Calculated properties

Within r2SCAN+rVV10, YSbBr6 (P312) is found to have a quadrupole coupling of ¹²¹Sb of 0.12 mm/s.

Within hybrid DFT (HSE06), Co1 O3 Sr2 (C2/m) is found to have a calculated least direct gap of 2.85 eV.

Li1 Pt2 (Fd-3m) was studied in DFT (PBE), where its volume equals 17.1 Å³/atom. Measurements on Li1 Pt2 (Fd-3m) find a volume of 18.29 Å³/atom (diffraction).

C1 I2 W1 (Imm2) was studied in r2SCAN+rVV10, where its formation energy equals 0.69 eV/atom.

bulk Janus 3R-molybdenum sulfide selenide was studied in r2SCAN+D4, where its formation energy equals -0.87 eV/atom.

Br5 Cs3 Mg1 (I4/mcm) was studied in DFT (r2SCAN), where its net magnetic moment equals 0.00 μB/atom.

As8 O13 (R-3m) was studied in r2SCAN+D4, where its formation energy equals -1.26 eV/atom.

Ag1 Bi1 O2 (R-3m) was studied in hybrid DFT (HSE06), where its volume equals 18.4 Å³/atom.

Within phonons alone in PBEsol, at 300 K, Ge1 Li1 (P4/mmm) is found to have a mean free path of electrons at 300 K of 9.6 nm.

Cs1 Nb1 O8 P2 (P21/m) (gap: G0W0) was studied in the Bethe-Salpeter equation (on r2SCAN's bands), where its binding energy of the lowest singlet exciton by the Bethe-Salpeter equation equals 1.291 eV, its height of the first bright exciton above the lowest singlet equals 53 meV, its separation of the lowest singlet from the first that isn't dark equals 53 meV, its total oscillator strength of the first bright exciton equals 0.26 per nm³, its best-polarised oscillator strength of the first bright exciton equals 0.8 per nm³ and its height of the lowest singlet exciton above the lowest triplet equals 301.5 meV.

Within DFT (r2SCAN), Cs2Cd2W3O12 (P3) is found to have a density of 5.17 g/cm³ and a cohesive energy of 5.33 eV/atom.

Cs1 P2 Pd2 (I4/mmm) was studied in DFT (PBEsol), where its formation energy equals -0.50 eV/atom.

AlAsO4 (I-4) was studied in hybrid DFT (HSE06), where its calculated least direct gap equals 6.61 eV.

RbReO4 (rubidium perrhenate) (I41/amd) was studied in r2SCAN, of the electrons alone, at long wavelengths, where its refractive index equals 1.514 and its birefringence equals 0.030.

Within Boltzmann equation in PET-OMAD (on a structure that the potential relaxed and DFT didn't), Ga1 S3 Sc1 (Pmn21) (temperature: 300) is found to have a free path beyond which half of the heat is carried at 300 K by the Boltzmann equation in a learned potential of 33.9 nm.

Within DFT (r2SCAN), CdCN2 (cadmium cyanamide) (R-3m) is found to have a net magnetic moment of 0.00 μB/atom.

Cs3Tl5 (Cmcm) was studied in r2SCAN+rVV10, where its volume equals 44.9 Å³/atom.

Within DFT (r2SCAN), B1 Cd1 K1 S3 (P1) is found to have a net magnetic moment of 0.00 μB/atom.

In1 Li1 Mg1 (Pmma) (wavelength: 250, thickness: 10) was studied in DFT (PBEsol), where its least plasma energy over polarisations equals 4.61 eV and its ratio of the second-greatest to the greatest of the three principal plasma energies equals 0.60.

alpha-molybdic oxide (Pnma) was studied in r2SCAN+D4, where its hole mass in the lightest direction equals 0.91 mₑ, its hole mass in the heaviest direction equals 15.13 mₑ, its holes' distance to the next band at their edge equals 0.00 eV and its mean hole mass within the layers equals 1.21 mₑ.

Within DFT (r2SCAN), B2 K1 Pt2 (I4/mmm) is found to have a volume of 18.7 Å³/atom.

S1 Se1 Sn1 Sr1 (I-4m2) was studied in vdW-DF3-opt2, where its calculated band gap equals 0.85 eV.

Cs1 Ga7 (R-3m) was studied in DFT (r2SCAN), where its root-mean-square Fermi velocity equals 5.30 10⁵ m/s and its ratio of the middle to the lowest plasma frequency equals 3.2.

Within DFT (r2SCAN), LiGdIrH6 (F-43m) (remark: the magnetic order is undecided) is found to have a largest atomic moment of 6.88 μB, a magnetisation of 0.00 T, a size of the spin polarisation at Fermi level of 0.0 % and a lead of parallel spins over the best other order of -3.8 meV per magnetic atom.